tetragonal AlMnCo2 [#123] by DFT (r2SCAN) → volume 11.4 Å³/atom
tetragonal Tl2CuAgS4 [#121], (001)-plane biaxial strain: +1.2% by DFT (r2SCAN) → volume 24.0 Å³/atom
α-Sr2VO4 [I4/mmm], +3% biaxial strain in the (001) plane by PET-OMat-S (machine-learned potential) → volume 14.4 Å³/atom [measured: unstrained Sr2VO4 (I4/mmm): volume 13.22 Å³/atom (diffraction)]
tetragonal TiZrSi [#139], (001)-plane biaxial strain: -1.2% by DFT-LDA → volume 16.4 Å³/atom
MgAl5 [P1] by DFT (PBEsol) → volume 17.2 Å³/atom
Mg2GaSi [Amm2], -2.25% uniaxial strain along [100] by DFT (r2SCAN) → volume 18.9 Å³/atom
tetragonal HfCa2S4 [#139] by DFT-LDA → volume 23.1 Å³/atom
full-Heusler AuBa2Sb, (001)-plane biaxial strain: +3% by DFT (r2SCAN) → volume 36.9 Å³/atom
monoclinic ordered AlP0.4Sb0.6 [#5] by DFT (r2SCAN) → volume 25.5 Å³/atom
AgPbInS3 [Cm] by PET-OMat-S (machine-learned potential) → volume 28.1 Å³/atom
monoclinic Al5Cu3 [#10] by r²SCAN+SOC → volume 14.0 Å³/atom
GaB2Sb3 [P3m1] by hybrid DFT (HSE06) → volume 21.2 Å³/atom